1. perovskite CoCaH₃, treated as non-magnetic: r2SCAN atomic volume 8.4 Å3/atom
2. Bi₂Pd (space group No. 64): r2SCAN atomic volume 25.8 Å3/atom; vs expt.: Bi2Pd (I4/mmm): volume 24.46 Å³/atom (diffraction)
3. Fe₄MnKO₈ (space group No. 12): r²SCAN+U atomic volume 12.3 Å3/atom
4. KNi2TeO6 (space group Ama2): r²SCAN+rVV10 atomic volume 14.4 Å3/atom
5. C14 MoBe2 (space group P63/mmc): r2SCAN atomic volume 10.4 Å3/atom
6. VBa₂O₄ (space group No. 139): r²SCAN+U atomic volume 15.2 Å3/atom
7. Tl₅KS₃ (space group No. 146): r²SCAN+rVV10 atomic volume 30.6 Å3/atom
8. Zr₃Ba₂Ra₃O₁₁ (space group No. 123): r2SCAN atomic volume 16.9 Å3/atom
9. IrLaAs (space group No. 109): r2SCAN atomic volume 22.2 Å3/atom
10. Hg₂Y₃ (space group No. 127): r2SCAN atomic volume 27.3 Å3/atom
11. PdNiF₄ (space group No. 14): r2SCAN atomic volume 12.4 Å3/atom
12. Na2AuBi (space group Cmcm): r2SCAN atomic volume 26.7 Å3/atom